Computed values

1. 2H-tin disulfide, Hᵢ: the study of a defect (r²SCAN+rVV10, against HSE06's band edges, with one trapped carrier's self-interaction removed) ΔHf of the defect at EF = E_VBM + Eg/2 in its most favorable growth limit 0.69 eV
2. ordered Ga₀.₈Al₀.₂N in I4̄: HSE calculated band gap Eg 3.5 eV [expt.: Ga0.8Al0.2N (alloy, P63mc): band gap 3.81 eV (film, photoluminescence peak)]
3. ST12 germanium: r²SCAN B0 63 GPa [expt.: bulk modulus 76 GPa (Ge-III, st12, pressure derivative fixed at 5, compression)]
4. LaThC2 in R-3m: r²SCAN+rVV10 average volume per atom 19 Å^3/atom
5. As2O5 in Pnma, (101) surface: r²SCAN+rVV10 surface energy γ 0.9 J/m^2
6. Mg₇Pt₉ in P4/mmm: r²SCAN average volume per atom 15 Å^3/atom
7. NaLiSiB₃ in P3̄m1: HSE calculated band gap Eg 2.0 eV
8. (201) Na₂LiBa₄AgTe₄F₄ surface in P222: r²SCAN+rVV10 surface energy γ 0.7 J/m^2
9. LiCu₂P in P3̄m1: DFT-LDA average volume per atom 12 Å^3/atom
10. (001) gold(III) phosphate surface in P4/n: r²SCAN+D4 surface energy γ 0.1 J/m^2
11. HgBe₇Te₈ in P4̄2m: r²SCAN average volume per atom 24 Å^3/atom
12. orthorhombic copper germanate: r²SCAN+rVV10 shear modulus G 34 GPa, E-modulus 86 GPa
13. Rh2Pd6ZnIn7 in P4/mmm, (112) surface: r²SCAN+rVV10 workfunction 4.6 eV
14. (111) Hf₂Se₃ surface in Fddd: r²SCAN surface energy γ 0.6 J/m^2
15. (112) Mg₅Ag₉ surface in P4/mmm: r²SCAN surface energy γ 1.0 J/m^2
16. Ir₄Si₉ in I4/m: r²SCAN ρ_calc 8.51 g/cm^3, E_compound − E_competing phases 63 meV per atom, cohesive energy 5.91 eV/atom, total DOS at the Fermi energy 0.25 per eV per atom
17. Sc4AsSe3 in I4/mmm: r²SCAN formation enthalpy -1.8 eV/atom
18. gamma-dicalcium silicate: PBE0 formation enthalpy -3.2 eV/atom [expt.: formation enthalpy -539 kcal/mol (γ, single crystal, 298 K)]
19. CaMnF₄ in P4/mmm: r²SCAN+U formation enthalpy -3.6 eV/atom
20. RaO₂ in I4/mmm: r²SCAN ρ_calc 7.89 g/cm^3, E_compound − E_competing phases -202 meV per atom, cohesive energy 4.35 eV/atom
21. KTl₂In₃Te₂Se₄ in I4/mcm: r²SCAN+rVV10 magnetic moment per atom 0.0 μ_B/atom
22. NbNi₃ in P2₁/m: r²SCAN shear modulus G 90 GPa, E-modulus 238 GPa
23. Mn₇Ge₃O₂₀ in Cm: r²SCAN ρ_calc 4.18 g/cm^3, E_compound − E_competing phases 46 meV per atom, cohesive energy 4.94 eV/atom
24. Sr13YCu27PdO28 in P1: B3LYP average volume per atom 16 Å^3/atom
25. Heusler LiNi₂Ge: r²SCAN B0 148 GPa
26. aluminum tantalate in P2/c: r²SCAN formation enthalpy -3.2 eV/atom
27. Se₄₈S₇ in C2, Hᵢ: r²SCAN+rVV10, against HSE06's band edges (remark: relaxed again to an a axis 13% shorter than its try's) position of the defect's donor level below E_CBM 1.31 eV, acceptor transition level relative to the valence band maximum 0.86 eV, depth ΔE of the deepest defect level from the closer of Ec and Ev 0.85 eV, H⁺ interstitial formation energy at the valence band edge 0.85 eV
28. silver niobate in R3c: HSE formation enthalpy -1.9 eV/atom
29. Hg3CdSn4(BO3)8 in R-3: r²SCAN+rVV10 average electron effective mass 0.46 mₑ
30. PbZr₂O₆ in Pc: r²SCAN ρ_calc 7.34 g/cm^3, E_compound − E_competing phases 32 meV per atom, cohesive energy 6.26 eV/atom
31. yttrium metaborate in P1: r²SCAN formation enthalpy -2.9 eV/atom
32. W35C37 in Cm, (201) surface: r²SCAN surface energy γ 3.6 J/m^2